Simulation summary

TiRuGa in P-62m, #189; r2SCAN+SOC; formation energy -0.62 eV/atom
LaGd3Y4Bi4 in C2/m, #12; GGA-PBEsol; formation energy -0.72 eV/atom
CaAgGa2Si in Imm2, #44; AM05 (remark: doubtful: it includes the strain energy of another functional's geometry); formation energy -0.37 eV/atom
SrRh2P2 in P3221, #154; HSE; formation energy -1.18 eV/atom
CaRu2SiP in I4mm, #107; HSE (remark: doubtful: it includes the strain energy of another functional's geometry); formation energy -0.99 eV/atom
Sr2CuO2F2 in I4/mmm, #139; MS-B86bl (remark: doubtful: it includes the strain energy of another functional's geometry); formation energy -2.52 eV/atom
BaCe2Se3 in P-3m1, #164; MACE-MPA-0 (machine-learned potential); formation energy -1.85 eV/atom
Sb2Te in P4/nmm, #129; r2SCAN+rVV10 (remark: doubtful: it includes the strain energy of another functional's geometry); formation energy 0.19 eV/atom
Y6NiPdAg4 in C2/m, #12; TM; formation energy -0.34 eV/atom
LaNi3Ag2 in Cmmm, #65; MACE-MPA-0 (machine-learned potential); formation energy -0.15 eV/atom
HfMnPt2 in I4/mmm; r²SCAN; formation energy -0.94 eV/atom
AlB2As2Sb in Imm2; PET-OMAD-S (machine-learned potential); formation energy 0.13 eV/atom
LuIn2AuO6 in P-1, #2; MACE-MPA-0 (machine-learned potential); formation energy -1.83 eV/atom
Mg2Ir2Al in Immm, #71; r2SCAN-L (remark: doubtful: it includes the strain energy of another functional's geometry); formation energy -0.57 eV/atom
LaNi2Ga2 in I4/mmm; WC (remark: doubtful: it includes the strain energy of another functional's geometry); formation energy -0.54 eV/atom
ordered Au5Sn0.5Ge0.5 in P-1, #2; PET-OMAD-S (machine-learned potential); formation energy 0.00 eV/atom
YCuP2 in I-4m2, #119; GGA-PBEsol; formation energy -0.87 eV/atom
CaInGeH in P3m1, #156; r²SCAN; formation energy -0.40 eV/atom
Mo4Ir3Pt in Fmm2, #42; HSE (remark: doubtful: it includes the strain energy of another functional's geometry); formation energy -0.36 eV/atom
HfTiMnCo in P4mm, #99; HSE; formation energy 0.13 eV/atom
PbZnTe2 in P-4m2, #115; HSE; formation energy -0.38 eV/atom
Ru2CuAl3 in Cmmm; DFT-LDA; formation energy -0.60 eV/atom
Cu2GeSe3 in Cc; MACE-MPA-0 (machine-learned potential); formation energy -0.25 eV/atom; vs expt.: formation enthalpy = -170 kJ/mol (at 298 K, by electromotive force measurements)
PdAgZn in I4mm, #107; HSE (remark: doubtful: it relaxed to a cell whose proportions differ from the given one's by over 8%); formation energy -0.36 eV/atom
D022 TaNi3; BEEF-vdW; formation energy -0.34 eV/atom
Na4OBrI in I4mm; MACE-MPA-0 (machine-learned potential); formation energy -1.47 eV/atom
CsK2Br3 in P-3m1, #164; mBEEF; formation energy -2.07 eV/atom
GeSc2Se4 in R3m, #160; HSE (remark: doubtful: it includes the strain energy of another functional's geometry); formation energy -1.39 eV/atom
PdC2 in Pa-3; SevenNet-l3i5 (machine-learned potential); formation energy 0.95 eV/atom
Ca2ZnGa in Fm-3m; vdW-DF3-opt1; formation energy -0.41 eV/atom
Li4Al3 in Immm, #71; PET-OMat-S (machine-learned potential); formation energy -0.11 eV/atom
CaTiO3 in R3c, #161; r²SCAN; formation energy -3.48 eV/atom; vs expt.: CaTiO3 (Pnma): formation enthalpy = -397.4 kcal/mol, or -3.447 eV/atom